Computed values

Crystal	Symmetry	Case	Functional	Result	experimental value
LiNi2Sn	#225	-	PET-OMat-S (machine-learned potential)	average volume per atom 13.4 Å^3/atom	volume 13.25 Å³/atom (diffraction)
CaO	-	+3.6% biaxial strain in the (001) plane, other dimensions held	GGA-PBE	calculated band gap 3.58 eV	unstrained CaO (Fm-3m): band gap 7.0 eV
MoCoNiCu	#119	-	GGA-PBEsol	bulk modulus B0 250 GPa	-
K2S	Fm-3m	-	PET-OMAD-S (machine-learned potential)	Poisson's ratio (Voigt–Reuss–Hill average) 0.267; polycrystalline P-wave velocity 4.248 km/s; isotropic aggregate VS 2.394 km/s; θD from elastic constants 247.5 K	-
CdHgS2	P3m1	-	PBEsol+U	calculated band gap 0.16 eV	-
AuCd-type MoPt	-	+2.25% biaxial strain in the (010) plane	MEAM (force field)	average volume per atom 15.2 Å^3/atom	-
IrCuAl	#216	-	SCAN	electronic density of states near the Fermi level (within about 0.2 eV) 0.446 states/eV per atom; average vF 4.877 10⁵ m/s	-
CsAu3Te2	#164	on the lattice of CsAu3Se2	WC	calculated direct band gap 1.339 eV	-